Calculated properties

Ge9Sn2C (Cm)
functional: PBE+D3
remark: doubtful: it includes the strain energy of another functional's geometry
formation energy referenced to the P3m1 phases of Ge3Sn and Ge3C: -12.61 meV atom⁻¹

BiInPCl (R3m), atomically thin sheet, 3-layer
functional: SevenNet-l3i5+D3(BJ) (machine-learned potential)
energy of cleavage: 0.60 J/m2

chromium manganese boride CrMnB8 (C2/m)
functional: DFT-PBE
enthalpy of formation: -0.29 eV per atom

Ag-In-Sn compound Ag2InSn (P4/mmm), Al_Sn center, with 25% aluminum
functional: DFT-PBE
density of electronic states g(E) within roughly 0.4 eV on either side of the Fermi level: 0.360 states/eV per atom

strontium bismuth oxide SrBi2O6 (P-31m), (11-20) facet, d_slab = 11.1 Å
functional: PET-OMat-S (machine-learned potential)
surface energy γ: 0.92 J/m2

SnGe2 (P3m1), Si substituting for Ge (next to 4 Sn), 1 in 16
functional: r2SCAN+rVV10
density of electronic states g(E) within roughly 0.4 eV on either side of the Fermi level: 0.053 states/eV per atom

TaSiC2 (P3m1), (11-20) surface, 4.8 Å film
functional: DFT-PBE
⟨dNN⟩: 1.895 Å
slab thickness d between the centres of the outermost atoms: 3.357 Å
shortest nearest-neighbor distance: 1.813 Å

cadmium chromium sulfide CdCr2S4 (I4_1/amd), Ga_Cd center, 1 in every 4 substituted
functional: DFT-PBE
a-axis lattice constant: 7.246 Å
lattice parameter c: 10.25 Å
average distance from the dopant site to its 4 nearest neighbors: 2.394 Å
per-atom volume change ΔV/V0: -1.885 %

Ca-Pt-Zn compound Ca2PtZn (Amm2), (010) facet, d_slab = 8.5 Å
functional: DFT (LDA)
computed bandgap: 0.00 eV

zinc-blende HgSe (F-43m)
functional: DFT-PBE
remark: doubtful
VRH shear modulus G: 11.90 GPa
Hill Young's modulus EH: 32.66 GPa
c11: 50.18 GPa
c12: 38.73 GPa
c44: 19.33 GPa
ν (Hill average): 0.372
measured: shear modulus 14.8 GPa (isotropic average of measured elastic constants), C11 62.2 GPa (zinc blende, 292 K, ultrasound), C12 44 GPa (300 K), C44 22 GPa (at 300 K, by pulse-echo sound-velocity measurements), Poisson's ratio 0.361 (isotropic average of measured elastic constants)

Ti4Sr2PbBaO12 (P4/mmm)
functional: MACE-MPA-0+D3(BJ) (machine-learned potential)
volume per atom: 12.3 Å3/atom

tungsten molybdenum sulfide W3MoS8 (Pmm2), neutral Vac_W center (site 3 of 3), cell size N_atoms = 24
functional: r2SCAN+rVV10
total spin magnetic moment of the cell: 1.938 μ_B
maximum site-projected spin moment: 0.331 μ_B

yttrium indium gallium oxide Y2InGaO6 (R3)
functional: DFT-PBEsol
VRH shear modulus G: 63.54 GPa
Hill Young's modulus EH: 168.6 GPa
maximum zone-centre vibrational frequency of the computational cell: 604.6 cm-1
formation energy referenced to the R32 phases of YInO3 and YGaO3: -4.100 meV atom⁻¹
ν (Hill average): 0.327
polycrystalline longitudinal sound velocity: 6.426 km/s

Ga4Sb3P (P-43m), neutral Sb vacancy, 32-atom cell, from the pure elements
functional: DFT-PBE
E_form: 2.44 eV

indium gallium antimonide In4GaSb5 (I-4m2)
functional: MACE-MPA-0 (machine-learned potential)
frequency of the lowest Γ-point optical mode (negative values denote imaginary frequencies): 36.78 cm-1

GeSi2N4 (P2_1/m), neutral Ge_Si center (site 1 of 2), 28-atom cell, chemical potentials of the pure elements
functional: PET-OMat-S (machine-learned potential)
E_form: 2.56 eV